{"formula": "Mg2HgSeTe2", "sg": "No. 119", "xc": "DFT (PBEsol)", "elastic stiffness c13 [GPa]": 35.81, "elastic stiffness c33 [GPa]": 44.80, "elastic stiffness c44 [GPa]": 19.08, "VRH Poisson's ratio": 0.354, "aggregate compressional wave velocity V_P [km s⁻¹]": 3.369, "speed of sound (shear waves, polycrystal) [km s⁻¹]": 1.601}
{"formula": "rock-salt CaS", "sg": "Fm-3m", "measured": "density 2.59 g/cm³ (oldhamite, cubic), a = 5.69 Å (powder, X-ray diffraction)", "xc": "DFT (PBEsol)", "density ρ [g/cm3]": 2.683, "average nearest-neighbour interatomic distance [Å]": 2.816, "unit cell dimension a [Å]": 5.632, "mean bond length between the Ca site and its 6 nearest neighbours [Å]": 2.816}
{"formula": "GaAlN2", "sg": "No. 156", "case": "+1.2% isotropic strain within the (0001) plane", "xc": "DFT (PBEsol)", "average electron effective mass [m0]": 0.23}
{"formula": "CdZnTe2", "sg": "No. 115", "xc": "DFT (PBEsol)", "remark": "without LO-TO splitting", "top zone-centre optical mode [cm-1]": 175}
{"formula": "wurtzite aluminium nitride", "sg": "No. 186", "case": "+3% uniaxial deformation along [1-100]", "measured": "unstrained AlN (2H, P63mc): thermal conductivity 2.85 W/(cm K), or 285 W/(m K); unstrained AlN (P63mc): thermal conductivity 170 W/(m K) (manufacturer's data), thermal conductivity 285 W/(m K) (300 K)", "xc": "PET-MAD-S 1.6 (machine-learned potential)", "isotropic average of the lattice thermal conductivity tensor at 300 K [W/m·K]": 247.3, "300 K lattice thermal conductivity (LTC) transverse to the c axis [W/m·K]": 249.2, "lattice thermal conductivity parallel to c (300 K) [W/m·K]": 243.4, "mean κ_lat of the monoisotopic crystal at T = 300 K [W/m·K]": 247.5}
{"formula": "RuVN2", "sg": "No. 187", "xc": "r2SCAN meta-GGA", "lowest optical-branch frequency at the BZ center (negative for an imaginary mode) [cm-1]": -189.6}
{"formula": "rock-salt cadmium monoxide", "xc": "PBE+D3(BJ)", "near-Fermi-level density of states (DOS, window half-width ≈ 0.2 eV) [states/eV per atom]": 0.040}
{"formula": "In2AlNAs2", "sg": "No. 119", "xc": "PET-MAD-S 1.6 (machine-learned potential)", "elastic stiffness c44 [GPa]": 45.66, "VRH Poisson's ratio": 0.300, "empirical Vickers hardness estimate [GPa]": 5.514, "aggregate compressional wave velocity V_P [km s⁻¹]": 4.893, "speed of sound (shear waves, polycrystal) [km s⁻¹]": 2.614, "elastic Debye temperature θ_D [K]": 311.3}
{"formula": "B3 beryllium monosulfide", "xc": "PET-OMAD-S (machine-learned potential)", "aggregate compressional wave velocity V_P [km s⁻¹]": 8.552, "speed of sound (shear waves, polycrystal) [km s⁻¹]": 5.098, "elastic Debye temperature θ_D [K]": 694.4}
{"formula": "Sr3CaS4", "sg": "No. 221", "xc": "DFT (PBEsol)", "aggregate compressional wave velocity V_P [km s⁻¹]": 5.443, "speed of sound (shear waves, polycrystal) [km s⁻¹]": 3.215, "elastic Debye temperature θ_D [K]": 359.4}
{"formula": "InGaN2", "sg": "No. 156", "xc": "PET-OMAD-S (machine-learned potential)", "Hill-averaged shear modulus G_H [GPa]": 66.58, "modulus of elasticity (Hill average) [GPa]": 174.0, "elastic stiffness c11 [GPa]": 240.0, "elastic stiffness c12 [GPa]": 109.1, "elastic stiffness c13 [GPa]": 89.20, "elastic stiffness c33 [GPa]": 300.1}
{"formula": "antifluorite dilithium oxide", "case": "-2% isotropic strain within the (001) plane", "measured": "unstrained Li2O (Fm-3m): band gap 8.0 eV (single crystal)", "xc": "DFT (PBE)", "calculated electronic band gap [eV]": 5.06}
{"formula": "VWCO", "sg": "No. 160", "xc": "r2SCAN meta-GGA", "V/N [A^3/atom]": 10.3}
{"formula": "zinc silicon nitride (ZnSiN2)", "sg": "No. 156", "case": "+2% isotropic strain within the (10-10) plane", "xc": "DFT-LDA", "average electron effective mass [m0]": 0.23}
{"formula": "MgCdZnS3", "sg": "No. 156", "xc": "DFT (PBEsol)", "bulk modulus K [GPa]": 65}
{"formula": "rock-salt strontium monotelluride", "sg": "No. 225", "case": "-1% uniaxial deformation along [001]", "measured": "unstrained SrTe (rock-salt, Fm-3m): density 4.83 g/cm³", "xc": "DFT (PBEsol)", "density ρ [g/cm3]": 4.979, "average nearest-neighbour interatomic distance [Å]": 3.274, "d_min(Sr–first shell) [Å]": 3.274, "distance from Sr to its farthest first-shell neighbor [Å]": 3.311, "average lateral strain [%]": 0.108}